Calculated properties

We ran r2SCAN+D4 on Zn2SSe in I-42d (-0.5% biaxial strain in the (110) plane) and found that its mean atomic volume is 20.7 Å³ per atom. When La4Ru4Si3Ge in I4mm (pressurized to 1.5 GPa) is calculated with OFR2, the mean atomic volume is 20.8 Å³ per atom. When AgAlSnTe2S2 in C2 is calculated with PBEsol, the mean atomic volume is 27.6 Å³ per atom. We ran OFR2 on Pt4Mg3In5 in P-43m and found that its mean atomic volume is 20.9 Å³ per atom. We ran HSE06 on MnAlSi in I4/mmm and found that its mean atomic volume is 13.2 Å³ per atom. When Cd3HgS2Te2 in P3m1 (+2% uniaxial strain along [0001]) is calculated with N12, the mean atomic volume is 30.0 Å³ per atom. When Nb2MoRu in Fm-3m is calculated with PBEsol, the mean atomic volume is 15.8 Å³ per atom. We ran HSE06+D3(BJ) on SnPt2S2Te4 in C2/m and found that its mean atomic volume is 22.6 Å³ per atom. We ran HSE06 on La6IrO12 in R-3 (uniaxial strain ε = +0.8% along [0001]) and found that its mean atomic volume is 16.0 Å³ per atom. When Mg2Mo3O8 in P6_3mc is calculated with PBEsol (remark: doubtful: the cells may differ in a second way, such as a distortion that only some of them made, so their differences needn't come from the stated change), the mean atomic volume is 11.4 Å³ per atom. Experiment gives it a volume of 10.93 Å³/atom (293 K, diffraction). When LaNi3Cu2 in P6/mmm (+1.2% isotropic strain within the (0001) plane) is calculated with HISS, the mean atomic volume is 14.8 Å³ per atom. We ran PET-OMat-S (machine-learned potential) on Sr3Mg2Cu2As4 in P-3m1 and found that its mean atomic volume is 23.9 Å³ per atom. We ran PBEsol on AuAs in P-3m1 and found that its mean atomic volume is 21.1 Å³ per atom. We ran PBEsol on IrAg7 in Fm-3m (-1.5% isotropic strain within the (001) plane) and found that its mean atomic volume is 16.1 Å³ per atom. When InAl3PSb3 in R3m (-3% uniaxial strain along [11-20]) is calculated with LDA, the mean atomic volume is 27.4 Å³ per atom. We ran SevenNet-l3i5 (machine-learned potential) on Ta2GaC MAX phase in P6_3/mmc (-1.2% isotropic strain within the (0001) plane) and found that its mean atomic volume is 14.3 Å³ per atom. We ran WC on SrAlAgSn2 in I-4m2 (remark: doubtful: it relaxed to a cell whose proportions differ from the given one's by over 8%) and found that its mean atomic volume is 25.4 Å³ per atom. When VSi2 (vanadium disilicide) in Fddd is calculated with SevenNet-l3i5 (machine-learned potential), the mean atomic volume is 12.7 Å³ per atom. In experiments on VSi2 (P6422), the volume is 12.82 Å³/atom (diffraction). We ran r2SCAN on Sb2SeSTe in Cc and found that its mean atomic volume is 33.6 Å³ per atom. When SrCa3S4 in P4/mmm is calculated with PET-OMat-S (machine-learned potential), the mean atomic volume is 24.6 Å³ per atom. When V2O5 in P-1 is calculated with SevenNet-0 (machine-learned potential) (remark: doubtful: it relaxed to a cell whose proportions differ from the given one's by over 8%), the mean atomic volume is 14.5 Å³ per atom. Measurements on V2O5 (Pmmn) find a volume of 12.65 Å³/atom (diffraction). We ran r2SCAN+SOC on Sc4Cu3 in R-3m and found that its mean atomic volume is 18.7 Å³ per atom. When In3GaSb4Se4 in Cm is calculated with rVV10, the mean atomic volume is 33.4 Å³ per atom. We ran HSE06 on Sr2PdCuAs2 in P-6m2 and found that its mean atomic volume is 23.2 Å³ per atom. We ran TM on rock salt cadmium(II) oxide (+1.6% isotropic strain within the (001) plane) and found that its mean atomic volume is 13.4 Å³ per atom. In experiments on unstrained CdO (Fm-3m), the volume is 12.95 Å³/atom (diffraction). When Ca3AlO in Pm-3m is calculated with vdW-DF-C09, the mean atomic volume is 21.9 Å³ per atom. When CaPt3Si in I4mm is calculated with HSE06, the mean atomic volume is 17.8 Å³ per atom. We ran PET-OMAD-S (machine-learned potential) on La3AuZn2 in P4/mmm (remark: doubtful: it relaxed to a cell whose proportions differ from the given one's by over 8%) and found that its mean atomic volume is 25.1 Å³ per atom. When AlRhPdZn in Imm2 is calculated with HISS, the mean atomic volume is 13.5 Å³ per atom. When InCu in Cmcm is calculated with r2SCAN, the mean atomic volume is 17.5 Å³ per atom. We ran PET-OMat-S (machine-learned potential) on In4AsP3 in Pm-3m (-1% uniaxial strain along [110]) and found that its mean atomic volume is 21.7 Å³ per atom. When InS in Pnnm is calculated with PBEsol+D3 (remark: doubtful: it relaxed to a cell whose proportions differ from the given one's by over 8%), the mean atomic volume is 22.5 Å³ per atom. Experiment gives it a volume of 23.29 Å³/atom (diffraction).